Simulation summary

formula	symmetry	system	method	remark	result	measured
Ir5 Mn1	P2/m	-	r²SCAN	-	energy cost of the most favourable interchange of two atoms of different species 0.21 eV	-
Ti4In3	I4/mmm	-	r²SCAN	-	ρ_calc 6.64 g cm⁻³; energy above the lowest-energy combination of other phases 7 meV per atom; cohesive energy 3.94 eV per atom; total DOS at the Fermi energy 0.42 per eV per atom	-
MoB	I41/amd	-	r²SCAN	-	average volume per atom 10 Å³ per atom	volume = 10.23 Å³/atom (diffraction)
LuTaO4	P2/c	-	an optimally tuned hybrid (PBE-based)	-	tuned short-range Hartree–Fock exchange fraction 26.4 %; mean-square spread of the Wannier orbital chosen for optimal tuning 1.08 Å²	-
Ge1 Rh2 Sn1	P21	-	r²SCAN	-	modulus of rigidity 55 GPa; modulus of elasticity 143 GPa	-
N2 Sb1 Th2	I4/mmm	-	r²SCAN	-	incompressibility 77 GPa	-
aluminum monosulfide	R3m	-	DD-r²SCANH	-	theoretical E_gap 2.8 eV	-
MnCu3Si8P12	P1	-	r²SCAN	the magnetic order is undecided	magnetization M 0.2 μB/atom	-
Al3 C3 Lu1	P63/mmc	-	r²SCANh	-	average volume per atom 12 Å³ per atom	-
Ni13Pd2	P-1	double counting: fixed, kelvin: 600	r²SCAN+DMFT at 600 K with a fixed double counting, paramagnetic	-	DMFT gap in the paramagnetic phase 0.0 eV; largest persistent on-site moment along one axis in the paramagnetic DMFT solution 0.34 μB; largest equal-time local moment along one axis in DMFT 1.03 μB	-
τ-boride Ti2Co21B6	-	-	r²SCAN	-	average volume per atom 10 Å³ per atom	-
Co2 Fe1 Pb1	Fm-3m	-	r²SCAN	-	incompressibility 161 GPa	-